Computed values

Within DFT-HSE06, Cs2RbTlPd2S4 (Cm) is found to have an ω_max(Γ) of the simulation cell of 329.5 cm⁻¹ and a mixing energy relative to CsRbPdS2 and CsTlPdS2 in the Imm2 structure of -3.284 meV/atom.

CsRbInBr5 (Pmmm) was studied in optB88-vdW, where its ω_max(Γ) of the simulation cell equals 186.8 cm⁻¹.

Rb2PdAs2 (Cmcm) was studied in DFT-PBEsol, where its ω_max(Γ) of the simulation cell equals 282.8 cm⁻¹.

Within MACE-MPA-0 (machine-learned potential), MgAu2GeS4 (I-4) is found to have an ω_max(Γ) of the simulation cell of 304.3 cm⁻¹.

RuIr3 (Pm-3m) was studied in MACE-MPA-0 (machine-learned potential), where its ω_max(Γ) of the simulation cell equals 205.1 cm⁻¹.

Within DFT-r2SCAN, ZnCdTe2 (Pmn21) is found to have an ω_max(Γ) of the simulation cell of 175.8 cm⁻¹ and a mixing energy relative to ZnTe and CdTe in the P42/mnm structure of 13.16 meV/atom.

antifluorite Li2Te was studied in DFT-r2SCAN, where its ω_max(Γ) of the simulation cell equals 400.0 cm⁻¹.

RbFeS2 (C2/c) was studied in DFT-r2SCAN, where its ω_max(Γ) of the simulation cell equals 395.7 cm⁻¹ and its max. atomic spin moment ms equals 3.352 μB. In experiments on it, the ordered moment is 1.83 μB (for Fe).

Within PET-OMat-S (machine-learned potential), Ba2La2NaAgS6 (Amm2) is found to have an ω_max(Γ) of the simulation cell of 297.9 cm⁻¹.

In2Al2PSb3 (Pmm2) was studied in DFT-HSE06, where its ω_max(Γ) of the simulation cell equals 388.2 cm⁻¹.

Within r2SCAN+D3(BJ)-ATM, BaSrTi2N4 (I-4) is found to have an ω_max(Γ) of the simulation cell of 846.5 cm⁻¹ and a mixing energy relative to BaTiN2 and SrTiN2 in the I-42d structure of 14.58 meV/atom.

Y2FeNi (P4/mmm) was studied in PET-OMat-S (machine-learned potential), where its ω_max(Γ) of the simulation cell equals 195.5 cm⁻¹.

RbKCu2O2 (Amm2) was studied in HSE12s, where its ω_max(Γ) of the simulation cell equals 630.4 cm⁻¹ and its mixing energy relative to KCuO and RbCuO in the Cmcm structure equals 5.708 meV/atom.

Within DFT-r2SCAN, Al6AsN5 (P31m) is found to have an ω_max(Γ) of the simulation cell of 725.3 cm⁻¹ and a mixing energy relative to AlN and AlAs in the P63mc structure of 178.9 meV/atom.

Within DFT-PBEsol, Na2MnSnS4 (I-4) ((001) in-plane biaxial strain of +3%) (remark: doubtful: it relaxed to a cell whose proportions differ from the given one's by over 8%) is found to have an ω_max(Γ) of the simulation cell of 339.7 cm⁻¹, a max. atomic spin moment ms of 4.055 μB, a ΔE vs. the undeformed cell of 2.679 meV/atom and a direction-averaged in-plane stress σip (positive for tension) of 0.657 GPa.

Na2FeBr4 (Cmmm) was studied in SevenNet-0 (machine-learned potential), where its ω_max(Γ) of the simulation cell equals 184.6 cm⁻¹.

Within r2SCAN+D3(BJ)-ATM, BaSrTlTaO6 (F-43m) is found to have an ω_max(Γ) of the simulation cell of 839.4 cm⁻¹.

Within PET-OMat-S+D3(BJ) (machine-learned potential), In2AlGaP3As (Cm) is found to have an ω_max(Γ) of the simulation cell of 402.7 cm⁻¹ and a mixing energy relative to In2Ga2P3As and In2Al2P3As in the Cmm2 structure of 0.560 meV/atom.

Within MACE-MPA-0 (machine-learned potential), YNi (P21/m) is found to have an ω_max(Γ) of the simulation cell of 174.1 cm⁻¹.

AcCuF6 (C2/m) (at 7.5 GPa) was studied in DFT-PBEsol, where its ω_max(Γ) of the simulation cell equals 597.8 cm⁻¹ and its max. atomic spin moment ms equals 1.104 μB.

Within DFT-PBEsol, Cd2Zn4Se4STe (P1) is found to have an ω_max(Γ) of the simulation cell of 304.0 cm⁻¹.

Within DFT-r2SCAN, In3GaN2SbAs (Cm) (remark: doubtful: differences from other cells or methods may come from unequal k-meshes, smearings or other settings) is found to have an ω_max(Γ) of the simulation cell of 522.4 cm⁻¹.

Within GFN1-xTB (tight binding), ZrTiS4 (P-1) is found to have an ω_max(Γ) of the simulation cell of 376.3 cm⁻¹ and a mixing energy relative to TiS2 and ZrS2 in the P21/c structure of -65.01 meV/atom.

Within rVV10, AlPSeS2 (C2/m) is found to have an ω_max(Γ) of the simulation cell of 477.3 cm⁻¹ and a mixing energy relative to AlPSe3 and AlPS3 in the C2/m structure of 30.68 meV/atom.